Formula  Symmetry  measured  Theory  KR (300 K, MLIP) [GPa]
Na4MgBi2  R3m  -  PET-OMAD, Reuss's bound at 300 K (on a structure that the potential relaxed and DFT didn't)  19
SmBN2  R-3m  -  PET-OMat, Reuss's bound at 300 K, on a structure that the potential relaxed and DFT didn't  106.1
DyPtGa  Pnma  -  a learned potential, Reuss's bound at 300 K, on a structure that the potential relaxed and DFT didn't  119.7
cubic Ba5 Ge6 Pd6  Im-3m  -  a learned potential, Reuss's bound at 300 K, on a structure that the potential relaxed and DFT didn't  65.4
hexagonal Bi2 La3 Sb3 Ti1  P6_3/mcm  -  a learned potential, Reuss's bound at 300 K, on a structure that the potential relaxed and DFT didn't  61.5
rhombohedral Ag1 Cu3 Ni1 Sc1  R3m  -  PET-OMat, Reuss's bound at 300 K (on a structure that the potential relaxed and DFT didn't)  109
HfTi2C  Cmmm  -  PET-MAD, Reuss's bound at 300 K (on a structure that the potential relaxed and DFT didn't)  132
orthorhombic B4 Mo1 Sc1  Pbam  -  a learned potential, Reuss's bound at 300 K, on a structure that the potential relaxed and DFT didn't  223.3
ScNb4GaSi3  P-1  -  a learned potential, Reuss's bound at 300 K, on a structure that the potential relaxed and DFT didn't  165.2
cubic Au1 Li1 Te1  F-43m  -  a learned potential, Reuss's bound at 300 K, on a structure that the potential relaxed and DFT didn't  60.5
CsSrOs4P4  P4/mmm  -  PET-OMAD, Reuss's bound at 300 K (on a structure that the potential relaxed and DFT didn't)  52
HoPd7Ge2  I4/mmm  -  a learned potential, Reuss's bound at 300 K, on a structure that the potential relaxed and DFT didn't  148.6
cubic Bi1 Li2 Rh1  F-43m  -  a learned potential, Reuss's bound at 300 K, on a structure that the potential relaxed and DFT didn't  73.8
monoclinic B4 Be1 Ni4  C2/c  -  a learned potential, Reuss's bound at 300 K, on a structure that the potential relaxed and DFT didn't  226.8
cubic La3 Pd3 Sb4  I-43d  -  a learned potential, Reuss's bound at 300 K, on a structure that the potential relaxed and DFT didn't  82.7
tetragonal H1 Pd2 Y2  P4/mmm  -  a learned potential, Reuss's bound at 300 K, on a structure that the potential relaxed and DFT didn't  95.9
TbPdIn  P-62m  -  a learned potential, Reuss's bound at 300 K, on a structure that the potential relaxed and DFT didn't  94.8
orthorhombic B2 Ho1 Tc1  Pnma  -  a learned potential, Reuss's bound at 300 K, on a structure that the potential relaxed and DFT didn't  194
tetragonal Al2 Mg1 S4  I-42m  -  PET-OMAD, Reuss's bound at 300 K (on a structure that the potential relaxed and DFT didn't)  41
hexagonal Ca1 Pd1 Tl1  P-62m  -  PET-OMAD, Reuss's bound at 300 K, on a structure that the potential relaxed and DFT didn't  66.8
orthorhombic B1 Nd1 O3  Pnma  -  a learned potential, Reuss's bound at 300 K, on a structure that the potential relaxed and DFT didn't  115.3
calcite-type FeBO3  -  bulk modulus 188 GPa (synchrotron powder XRD in a diamond anvil cell at room temperature)  a learned potential, Reuss's bound at 300 K, on a structure that the potential relaxed and DFT didn't  186.7
rhombohedral Cr1 Cu1 O2  R-3m  bulk modulus 156 GPa (delafossite, rhombohedral, powder, high-pressure XRD)  a learned potential, Reuss's bound at 300 K, on a structure that the potential relaxed and DFT didn't  158.6
tetragonal Cu2 Hf1 Si2  I4/mmm  -  PET-OMAD, Reuss's bound at 300 K, on a structure that the potential relaxed and DFT didn't  155.4
DyRh2In  Fm-3m  -  a learned potential, Reuss's bound at 300 K, on a structure that the potential relaxed and DFT didn't  141.1
hexagonal Ir3 Mg2 Si1  P6_3/mmc  -  a learned potential, Reuss's bound at 300 K, on a structure that the potential relaxed and DFT didn't  182.4
tetragonal B1 Mg1 Pd6 Sn1  P4/nmm  -  a learned potential, Reuss's bound at 300 K, on a structure that the potential relaxed and DFT didn't  159.7
monoclinic Ca2 Cu2 Pd1 Zn4  C2/m  -  PET-OMAD, Reuss's bound at 300 K (on a structure that the potential relaxed and DFT didn't)  74
rhombohedral F6 Li3 Mo1  R3  -  a learned potential, Reuss's bound at 300 K, on a structure that the potential relaxed and DFT didn't  52.3
monoclinic As2 Nb1  C2/m  -  a learned potential, Reuss's bound at 300 K, on a structure that the potential relaxed and DFT didn't  135.1
hexagonal As1 B1 O3 Sr3  P6_3/mmc  -  a learned potential, Reuss's bound at 300 K, on a structure that the potential relaxed and DFT didn't  57.5
tetragonal B1 C1 Lu1 Pd1  P4/nmm  -  a learned potential, Reuss's bound at 300 K, on a structure that the potential relaxed and DFT didn't  164.8